crystal & space group & case & method & result & experiment \\
\hline
Ta4Se3S5 & Cm & Cm order with 50% unlike pairs & TM & density of states within about 0.4 eV of the Fermi level 0.457 states/eV per atom & - \\
MoIr2Co & Ama2 & +3% uniaxial strain along [100] & r²SCAN & volume 14 Å³/atom & - \\
stannite-type Cu₂HgSnTe₄ & - & (100) plane strained biaxially by -1.5% & PET-MAD-S 1.6+D3(BJ) (machine-learned potential) & volume 30 Å³/atom & - \\
Y2H2BrI3 & P-6m2 & P3m1 order with 15% unlike pairs & HSE06+D3 & volume 26 Å³/atom & - \\
Eu3HgSTe3 & R3m & - & PBEsol & lattice constant a 4.336 Å; lattice constant c 43.20 Å; density 7.586 g/cm³; mean distance to the nearest neighbour 3.042 Å; shortest distance from Hg to its first shell of neighbours 3.056 Å; longest distance from Hg to its first shell of neighbours 3.073 Å & - \\
magnesium aluminate spinel & - & - & r2SCAN+D3(BJ) & volume 9 Å³/atom & volume = 9.42 Å³/atom (diffraction) \\
Hg₄Zn₄Se₇Te & P3m1 & - & PET-OMat-S (machine-learned potential) & lowest optical phonon at the zone centre (negative if imaginary) 12.93 cm⁻¹ & - \\
Zr₃B₂ & P4/mbm & - & PBEsol & density of states within about 0.2 eV of the Fermi level 1.004 states/eV per atom; shear modulus (Hill average) 80.48 GPa; Young's modulus (Hill average) 205.9 GPa; elastic constant C11 270.0 GPa; elastic constant C12 94.52 GPa; elastic constant C13 110.8 GPa & - \\